Simulation summary

SevenNet-0 (machine-learned potential) gives monoclinic GeSi₇ (Cm) (started as Cm) a volume of 20.8 Å³/atom. PET-OMat-S (machine-learned potential) gives Pb2Zn2S3Se (P3m1) a volume of 27.9 Å³/atom. Experiment gives NiZr2 (I4/mcm) a volume of 18.47 Å³/atom (diffraction). PBEsol predicts that tetragonal NiZr₂ (I4/mcm) has a volume of 17.7 Å³/atom. PET-MAD-S 1.6 (machine-learned potential) gives SrSiSb (R3) a volume of 30.0 Å³/atom. Experimentally, SiC (R3m) has a volume of 10.36 Å³/atom (diffraction). r2SCAN+D3(BJ) predicts that SiC (Pmma) has a volume of 10.5 Å³/atom. r2SCAN gives orthorhombic Ti₂SrBaO₆ (Amm2) a volume of 12.5 Å³/atom. Experiment gives BiCs3Cl6 (C2/c) a volume of 36.04 Å³/atom (diffraction). PBE predicts that cubic BiCs₃Cl₆ (Fm-3m) has a volume of 43.1 Å³/atom. PBEsol predicts that Ti3Al4 (C2/m) has a volume of 15.9 Å³/atom. PET-MAD-S 1.6 (machine-learned potential) gives orthorhombic SnGe₃O₈ (Pmmm) (-3% biaxial strain in the (001) plane) a volume of 9.5 Å³/atom. PBEsol+U predicts that monoclinic Mg₄CaSrSb₄ (P2/m) has a volume of 28.8 Å³/atom. In the lab, ZnLi (Fd-3m) shows a volume of 15.14 Å³/atom (diffraction). PET-MAD-S 1.6 (machine-learned potential) predicts that rhombohedral ZnLi (R-3m) has a volume of 14.4 Å³/atom. PET-OMat-S (machine-learned potential) predicts that orthorhombic Ni₅Co₂ (Immm) (+1% uniaxial strain along [100]) has a volume of 10.8 Å³/atom. LDA predicts that WMoS4 (P-6m2) (+1.2% uniaxial strain along [0001]) has a volume of 17.2 Å³/atom. PBEsol predicts that monoclinic VTaS₅ (Pm) (at 6 GPa) has a volume of 17.5 Å³/atom. PBE gives orthorhombic TaNbSi₄ (Pmma) a volume of 15.2 Å³/atom. PBEsol gives tetragonal Sn₂SeTe (P4/mmm) a volume of 28.7 Å³/atom. In the lab, unstrained AgNO2 (Imm2) shows a volume of 14.10 Å³/atom (diffraction). PET-MAD-S 1.6+D3(BJ) (machine-learned potential) predicts that orthorhombic AgNO₂ (Imm2) (+1.2% uniaxial strain along [100]) has a volume of 13.1 Å³/atom. rev-vdW-DF2 predicts that cubic AgW (Pm-3m) (at 4 GPa) has a volume of 16.2 Å³/atom. PBE predicts that rhombohedral Si₅Ge₃Sn₂ (R3m) has a volume of 24.2 Å³/atom. rev-vdW-DF2 predicts that orthorhombic HfSi₂O₆ (C222) (at 4 GPa) has a volume of 16.2 Å³/atom. PBEsol predicts that Zr5CN4 (C2/m) (+1.6% biaxial strain in the (100) plane) has a volume of 12.2 Å³/atom. PBEsol predicts that trigonal Pb₁₃Si₃ (P3m1) has a volume of 36.2 Å³/atom. PBEsol predicts that orthorhombic SnSi₃Ge₄ (Pmm2) has a volume of 22.8 Å³/atom. PBEsol gives rhombohedral SrBa₃Si₈ (R32) (-0.8% biaxial strain in the (11-20) plane) a volume of 23.9 Å³/atom. MACE-MPA-0 (machine-learned potential) predicts that HfZrSn2O8 (C2/m) has a volume of 12.9 Å³/atom. Measurements on unstrained InN (P63mc) find a volume of 15.39 Å³/atom (diffraction). LDA gives zinc blende InN (-3% biaxial strain in the (001) plane) a volume of 14.9 Å³/atom. PBE gives In2Al2As2SbP (Pm) (-1% biaxial strain in the (100) plane) a volume of 26.9 Å³/atom. PBE gives rhombohedral Ni₅Fe₆Cr₆Tb₂ (R-3m) a volume of 13.2 Å³/atom. As measured, unstrained Zn5Er (P6/mmm) has a volume of 17.54 Å³/atom (diffraction). MACE-MPA-0 (machine-learned potential) predicts that hexagonal Zn₅Er (P6/mmm) (-1% uniaxial strain along [0001]) has a volume of 16.5 Å³/atom. In experiments on In2O3 (R-3c), the volume is 12.61 Å³/atom (diffraction). r2SCAN+D4 gives monoclinic In₂O₃ (C2/m) a volume of 12.2 Å³/atom. GFN1-xTB (tight binding) gives rhombohedral Ni₃CoSi₈ (R-3m) (+1% uniaxial strain along [100]) a volume of 14.6 Å³/atom. PBE predicts that cubic Al₃Cr₂Si (Fd-3m) has a volume of 14.3 Å³/atom.